Computed values

barium calcium hafnium oxide BaCaHf2O6 (space group No. 25); DFT (PBE) (remark: doubtful); direction-averaged hole mass mh (harmonic mean) 1.629 m_0
barium strontium titanium oxide BaSrTi2O6 (space group No. 25); DFT (PBEsol); CBM effective mass 0.57 m_0
Al4TeSe2S, two-dimensional (2D) nanosheet, +4% in-plane uniaxial strain perpendicular to the shortest lattice vector; DFT (PBEsol); unit-cell parameter a 3.735 angstrom; lattice parameter b 6.756 angstrom; average distance from each atom to its closest neighbor 2.448 angstrom; vertical height h between the lowest and highest atoms 5.030 angstrom; d_min(Te–first shell) 2.626 angstrom; largest Te–ligand distance in the first coordination shell 2.661 angstrom
LuCuPF (space group No. 160); DFT (PBE); calculated E_gap 0.17 eV
Hf-Ni-Cu compound Hf2NiCu (space group No. 38), +0.8% biaxial strain parallel to (010); DFT (PBE) (remark: doubtful: the average over energy may be far from the value at the Fermi level itself, and can even change the other way); density of electronic states g(E) within roughly 0.2 eV on either side of the Fermi level 0.978 states/eV per atom
AlInGa4As6 (space group Cm); PBE0@PBE; calculated Eg^dir 1.910 eV
cubic spinel CdIn2O4, under uniaxial strain of +0.5% in the [110] direction; CHGNet 0.3.0 (machine-learned potential); average volume per atom 14.5 Å³ per atom [experimental value: unstrained CdIn2O4 (Fd-3m): volume = 13.75 Å³/atom (diffraction)]
olivine-type MgAl2S4, +2.25% biaxial strain parallel to (010); DFT (PBEsol); largest S–ligand distance in the first coordination shell 2.648 angstrom; strain perpendicular to the (010) plane -1.422 %
TaNbAsP (space group No. 8), under uniaxial strain of +1.2% in the [010] direction; DFT (r2SCAN); largest P–ligand distance in the first coordination shell 2.568 angstrom; average transverse strain -0.447 %
fluorite-type CoSi2, -2% biaxial strain parallel to (001); DFT (PBEsol); average volume per atom 12.4 Å³ per atom [experimental value: unstrained CoSi2 (Fm-3m): volume = 12.87 Å³/atom (diffraction)]
Si5C3 (space group No. 215); DFT (PBE); average volume per atom 12.7 Å³ per atom
WMoS2Se2 (space group No. 187), under uniaxial strain of -1% in the [1-100] direction; GFN1-xTB (tight binding) (remark: doubtful: it relaxed to a cell whose proportions differ from the given one's by over 8%); calculated Eg^dir 0.561 eV [experimental value: WMoS2Se2 (alloy, P63/mmc): optical gap = 1.74 eV (nanostructure, UV-Vis absorbance)]